Calculated properties

ordered GaTe$_{0.75}$Se$_{0.25}$ (space group Pm) | PET-OMAD-S+D3(BJ) (machine-learned potential) | formation energy per atom: -0.31 eV atom⁻¹
CsK3H4 (space group I4/mmm), +2.4% biaxial strain in the (001) plane | DFT (PBEsol) | static k value: 16.2
ordered Sc$_{0.5}$Al$_{0.5}$N (space group P$\bar{4}$m2), +2% biaxial strain in the (001) plane | DFT (r2SCAN) (remark: without LO-TO splitting) | highest optical phonon frequency at Γ: 644 cm^-1
Ca1 Ni1 P2 Pd1 (space group F222) | DFT (r2SCAN) | unit-cell edge length a: 5.693 Å | b-axis length: 5.695 Å | cell parameter along the c axis: 9.524 Å | crystal density: 5.746 g/cm³ | average distance from each atom to its closest neighbor: 2.455 Å | average bond length from Ni to its 4 closest atoms: 2.378 Å
Al1 As7 Ga3 In3 (space group R3m) | HSE12 | calculated E$_g$: 0.98 eV
Ca1 Ir2 P1 Si1 (space group I4mm), on the lattice of CaCo2SiP | DFT (PBEsol) | density of states within about 0.2 eV of the Fermi energy: 0.324 states/eV per atom | Drude ħω_p (rms average over x, y and z): 4.628 eV | ab-plane unscreened plasma frequency: 4.091 eV | c-axis Drude plasma frequency: 5.549 eV | mean ρ$_0$ × λ over crystal directions: 14.76 10⁻¹⁶ Ω m² | basal-plane ρλ: 17.98 10⁻¹⁶ Ω m²
Pb4 S1 Se2 Te1 (space group R3m) | hybrid DFT (HSE06) | calculated E$_g$: 0.91 eV
Ir | PET-OMAD-S (machine-learned potential) | V/N: 14.0 Å³ per atom [observed: volume 14.15 Å³/atom (diffraction)]
Cs1 S2 Sc1 (space group R$\bar{3}$m) | DFT (PBEsol) | m$_h$* (harmonic average over directions): 0.486 m_0 | isotropic shear modulus μ (Hill approximation): 31.37 GPa | Young's modulus (Voigt–Reuss–Hill average): 78.06 GPa | C$_{11}$: 90.96 GPa | C$_{12}$: 26.27 GPa
Ge1 Mg1 O8 Sb2 (space group C2/m) | r2SCAN+D3(BJ)-ATM | calculated min. direct gap: 1.417 eV
Ni1 Ta1 (space group P4/mmm) | PET-OMat-S (machine-learned potential) | lowest Γ-point phonon frequency excluding acoustic modes (imaginary reported as negative): 161.1 cm^-1
WPt2Cu (space group P4/mmm) | EAM (force field) | B$_0$: 188 GPa
Cd1 In1 La1 Sr1 (space group F$\bar{4}$3m) | PET-MAD-S 1.6 (machine-learned potential) | V/N: 31.1 Å³ per atom
Zr3Pt (space group Pm-3n), on the lattice of Ti3Pt | HSE03 | calculated E$_g$: 0.00 eV
ordered ZnS$_{0.4}$Te$_{0.6}$ (space group I$\bar{4}$m2) | DFT (PBEsol) | CBM effective mass: 0.10 m_0
ordered Mg$_{0.5}$Zn$_{0.5}$O (space group R$\bar{3}$m), -0.8% uniaxial strain along [0001] | DFT (LDA) | strain-induced change in total energy: 0.541 meV atom⁻¹ | tension-positive uniaxial stress: -2.345 GPa
Cd1 O6 V2 (space group C2/m) | DFT (PBEsol) | static k value: 11.9
Fe1 Mn2 Mo3 Nb3 W3 (space group Imm2) | rVV10 | density of states within about 0.4 eV of the Fermi energy: 0.689 states/eV per atom | DOS spin polarization near E$_F$: 16.57 % | maximum spin magnetic moment on a single atom: 1.069 Bohr magnetons
ScFePt2 (space group C2/m) | PBEsol+SOC | density of states within about 0.4 eV of the Fermi energy: 0.835 states/eV per atom | maximum spin magnetic moment on a single atom: 2.697 Bohr magnetons | magnitude of the largest atomic orbital magnetic moment: 0.105 Bohr magnetons
Mn1 N1 (space group I4/mmm) | optB88-vdW | V/N: 8.8 Å³ per atom
ordered Sn$_{0.25}$Si$_{0.25}$Ge$_{0.5}$ (space group P$\bar{4}$m2) | PBE0 (remark: doubtful) | calculated E$_g$: 1.27 eV
Au3 Ca2 Si1 (space group R$\bar{3}$m) | hybrid DFT (HSE06) | V/N: 20.3 Å³ per atom
ordered Mg$_{0.25}$Cd$_{0.75}$ (space group I4/mmm) | DFT (PBEsol) | intrinsic resistivity at 300 K: 5.9 μΩ cm
B1 Ga3 N2 P2 (space group P$\bar{4}$m2), on the lattice of Al3BN2P2 | DFT (r2SCAN) | lowest Γ-point phonon frequency excluding acoustic modes (imaginary reported as negative): 122.3 cm^-1
Ag2 Cd1 Te4 V1 (space group I$\bar{4}$2m), -1.5% uniaxial strain along [001], other dimensions held | DFT (r2SCAN) (remark: without LO-TO splitting) | highest optical phonon frequency at Γ: 267 cm^-1
gupeiite (Fe$_3$Si), -2.4% uniaxial strain along [110] | DFT (PBEsol) | density of states within about 0.2 eV of the Fermi energy: 0.945 states/eV per atom | mean Fermi velocity ⟨v$_F$⟩: 1.967 10⁵ m/s | DOS spin polarization near E$_F$: 20.13 % | maximum spin magnetic moment on a single atom: 2.462 Bohr magnetons | strain-induced change in total energy: 6.024 meV atom⁻¹ | tension-positive uniaxial stress: -7.319 GPa [observed: unstrained Fe3Si (Fm-3m): ordered moment 1.2 μB (for Fe)]
Co2 Pd1 Pt5 (space group I4/mmm), +2.4% uniaxial strain along [001] | EAM (force field) (remark: without LO-TO splitting) | highest optical phonon frequency at Γ: 231 cm^-1
Ga1 In5 Rh4 Ru2 (space group I4mm), +3% uniaxial strain along [110], other dimensions held | DFT (r2SCAN) | density of states within about 0.4 eV of the Fermi energy: 0.400 states/eV per atom | strain-induced change in total energy: 10.72 meV atom⁻¹ | tension-positive uniaxial stress: 6.922 GPa
wurtzite BP, +2% uniaxial strain along [11-20] | DFT (r2SCAN) | unit-cell edge length a: 3.198 Å | cell parameter along the c axis: 5.286 Å | crystal density: 2.932 g/cm³ | average distance from each atom to its closest neighbor: 1.958 Å | shortest P nearest-neighbour distance: 1.958 Å | longest center-to-vertex distance in the P coordination polyhedron: 1.982 Å [observed: unstrained BP (cubic, F-43m): density 2.97 g/cm³]
Al1 Ga1 N4 Sc2 (space group P4/mmm) | BEEF-vdW | formation energy per atom: -1.10 eV atom⁻¹
YRuAl (space group P-62m) | DFT (PBEsol) | density of states within about 0.2 eV of the Fermi energy: 0.593 states/eV per atom | isotropic shear modulus μ (Hill approximation): 41.60 GPa | Young's modulus (Voigt–Reuss–Hill average): 111.8 GPa | C$_{11}$: 164.4 GPa | C$_{12}$: 81.55 GPa | C$_{13}$: 106.4 GPa
Al2PAs (space group C2/m) | PET-OMAD-S (machine-learned potential) | lowest Γ-point phonon frequency excluding acoustic modes (imaginary reported as negative): 49.04 cm^-1 | average lattice thermal conductivity at room temperature: 19.90 W/(m·K) | mean phonon thermal conductivity κ$_{ph}$ at room temperature, excluding phonon-isotope scattering: 19.90 W/(m·K)